First-principles data

GGA-PBEsol run on white tin (Sn), at p = 6 GPa finished: phonon contribution to the basal-plane electrical resistivity at room temperature = 5.793 μΩ-cm, phonon resistivity ρph parallel to c at room temperature = 8.710 μΩ-cm, electron-phonon coupling constant λ = 0.568, conduction-electron mean free path at room temperature = 13.48 nm; vs observed: Sn (I41/amd) at ambient pressure: resistivity = 13.1 μΩ cm (single crystal, along c, at standard temperature), electron–phonon coupling constant = 0.6 (by McMillan's formula, inverted McMillan formula from Tc and the Debye temperature); Sn (β, I41/amd) at ambient pressure: resistivity = 9.9 μΩ cm (single crystal, in the basal plane, 298 K)
r²SCAN run on rock-salt HfC [Fm-3m], +3% uniaxial strain along [001] finished: ρ × λ parallel to the c axis = 28.90 10⁻¹⁶ Ω m², strain energy per atom = 14.99 meV/atom, uniaxial stress (+ tensile, − compressive) = 12.29 GPa
GGA-PBEsol run on rock-salt LaP [Fm-3m] (remark: without LO-TO splitting) finished: ω_max(Γ) = 168 cm⁻¹
GW (G₀W₀@PBE) run on NiSi3P4 [I-42m], biaxially strained by +2% in the (001) plane finished: computed direct band gap = 0.716 eV
GGA-PBEsol run on AlAs, ε = -3.6% along [110], all other strain components zero finished: direction-averaged hole mass mh (harmonic mean) = 0.248 m₀, strain energy per atom = 13.00 meV/atom, uniaxial stress (+ tensile, − compressive) = -5.146 GPa
LDA run on Y2SbP [P4/mmm] finished: V/N = 25 Å³/atom
GGA-PBEsol run on Pb2Si [Fm-3m] finished: crystallographic density Dx = 8.616 g/cm^3, average distance from each atom to its closest neighbor = 3.025 angstrom, length of lattice vector a = 6.987 angstrom, average of the 4 shortest interatomic distances from the Pb site = 3.025 angstrom
GGA-PBEsol run on beta-LiAl [Fd-3m], -1.5% uniaxial strain along [111] finished: V/N = 16 Å³/atom
PET-OMAD-S (machine-learned potential) run on Sc4NiPd3Sb4 [P-43m] finished: bulk modulus K = 103 GPa
PET-OMAD-S (machine-learned potential) run on CsCl-type RbI finished: V/N = 41 Å³/atom; vs observed: RbI (Fm-3m): volume = 49.47 Å³/atom (diffraction)
GGA-PBEsol run on BN [F-43m], -1% biaxial strain in the (001) plane finished: V/N = 6 Å³/atom; vs observed: unstrained BN (F-43m): volume = 5.91 Å³/atom (diffraction)
GGA-PBEsol run on CaCl2 [Fm-3m] finished: bulk modulus K = 44 GPa
r²SCAN run on ordered W0.5Mo0.5Si2 [Cmmm] finished: lowest ω_opt(Γ) (< 0 if imaginary) = 185.8 cm⁻¹
LDA run on C [Fd-3m], biaxially strained by +1% in the (001) plane finished: V/N = 6 Å³/atom; vs observed: unstrained C (Fd-3m): volume = 5.67 Å³/atom (diffraction)
HSE06+D3(BJ) run on rock-salt NaCl [Fm-3m] finished: computed direct band gap = 6.562 eV; vs observed: band gap = 8.97 eV
MACE-MPA-0 (machine-learned potential) run on WTaGe2Si2 [P4mm] finished: E_f = -0.2 eV atom⁻¹
GGA-PBE run on ordered Ge0.5Si0.5O2 [Cmmm], in the SnSiO4 lattice finished: conduction-band effective mass = 0.18 m₀
GGA-PBEsol run on TiAl3 [Cmmm] finished: electron-phonon resistivity at 300 K = 12 μΩ-cm; vs observed: TiAl3 (phase not stated): resistivity = 16.5 μΩ cm (fused sample)
GW (G₀W₀@PBE) run on SrCd2As2 [P-3m1] finished: computed direct band gap = 0.726 eV
GGA-PBEsol run on zinc-blende MgSe [F-43m] (remark: without LO-TO splitting) finished: ω_max(Γ) = 271 cm⁻¹
GGA-PBEsol run on perovskite CsCaF3 finished: computed direct band gap = 7.157 eV
GFN1-xTB (tight binding) run on SiC [P-6m2], -0.5% biaxial strain in the (0001) plane (remark: doubtful: it relaxed to a cell whose proportions differ from the given one's by over 8%) finished: V/N = 16 Å³/atom; vs observed: unstrained SiC (51-layer polytype, R3m): volume = 10.34 Å³/atom (diffraction)
GGA-PBEsol run on Sr2NH [R-3m] finished: crystallographic density Dx = 4.100 g/cm^3, average distance from each atom to its closest neighbor = 2.627 angstrom, length of lattice vector a = 3.773 angstrom, cell parameter along the c axis = 18.75 angstrom, average of the 6 shortest interatomic distances from the H site = 2.804 angstrom
GGA-PBEsol run on Li2CaSiO4 [I-42m] (remark: without LO-TO splitting) finished: ω_max(Γ) = 869 cm⁻¹
GGA-PBEsol run on InCu2Sb [P-6m2] finished: average DOS within approximately ±0.2 eV of the Fermi level = 0.294 states/eV per atom, avg. Fermi velocity vF = 10.09 10⁵ m/s, Hill-averaged shear modulus GH = 37.09 GPa, modulus of elasticity (Hill average) = 98.08 GPa, C11 = 131.2 GPa, C12 = 86.00 GPa
GGA-PBEsol run on ZrV [Pm-3m] finished: net magnetic moment μ = 1.0 Bohr magnetons per atom
GGA-PBEsol run on rock-salt CdTe [Fm-3m] finished: V/N = 27 Å³/atom; vs observed: CdTe (F-43m): volume = 34.01 Å³/atom (diffraction)
GGA-PBEsol run on cubic Ca2Si (remark: doubtful) finished: direction-averaged hole mass mh (harmonic mean) = 0.502 m₀
GW (G₀W₀@PBE) run on CsBr [Pm-3m], in the CsCl lattice finished: computed direct band gap = 6.604 eV; vs observed: unstrained CsBr (CsCl type, Pm-3m): band gap = 7.3 eV (mostly low-temperature values)
optB88-vdW run on HfSiC2 [P3m1], biaxially strained by +0.8% in the (0001) plane finished: conduction-band effective mass = 0.36 m₀
GGA-PBEsol run on K2PdBr4 [P4/mmm] finished: length of lattice vector a = 7.343 angstrom, cell parameter along the c axis = 4.300 angstrom, crystallographic density Dx = 3.611 g/cm^3, average distance from each atom to its closest neighbor = 2.702 angstrom; vs observed: a = 7.403, c = 4.293 Å, density = 3.559 g/cm³
r²SCAN run on BaRu2P2 [I4/mmm] finished: average DOS within approximately ±0.2 eV of the Fermi level = 0.320 states/eV per atom, unscreened plasma energy averaged over polarisation directions = 3.354 eV, in-plane Drude plasma frequency = 3.673 eV, Drude plasma energy ħω_p along the c axis = 2.603 eV, product of resistivity and electron mean free path, averaged over directions = 23.21 10⁻¹⁶ Ω m², ρλ figure of merit for basal-plane transport = 19.94 10⁻¹⁶ Ω m²